Calculated properties

Compound & Space group & Case & Functional & Remark & Result & expt. \\
\hline
Y$_2$GaVO$_7$ & #8 & -2.25% [010] uniaxial strain & PBEsol & doubtful & effective mass of electrons 3.68 mₑ & - \\
TiNbGe$_2$Si$_2$ & #5 & - & optB88-vdW & - & ΔH$_f$ -0.3 eV atom⁻¹ & - \\
LiNbO3 & P4mm & - & AM05 & - & energy relative to the R3m phase -15.75 meV atom⁻¹ & - \\
InAlN2 & P-4m2 & - & LDA & - & theoretical band gap E$_g$ 1.2 eV & Al0.5In0.5N (alloy, wurtzite, P63mc): optical gap = 2.56 eV (film, sputtered on sapphire, degenerate n-type 10^20-10^21 cm-3, Burstein-Moss shifted) \\
CdTiN$_2$ & #166 & -0.8% equibiaxial strain in (0001) & PET-OMat-S (machine-learned potential) & - & E$_{strain}$ 1.910 meV atom⁻¹; average in-plane stress (tensile positive) -3.243 GPa & - \\
α-silicon nitride & - & - & revPBE & doubtful: it includes the strain energy of another functional's geometry & ΔH$_f$ -0.8 eV atom⁻¹ & formation enthalpy = -828.7 kJ/mol (powder, 298.15 K, fluorine combustion calorimetry) \\
MnVO$_4$ & #65 & - & PBE & - & magnetic moment per atom 0.5 μB per atom & - \\
K$_2$LiCr$_3$F$_{12}$ & #166 & - & PBE+U & - & largest local magnetic moment (spin contribution) 2.900 μ_B & - \\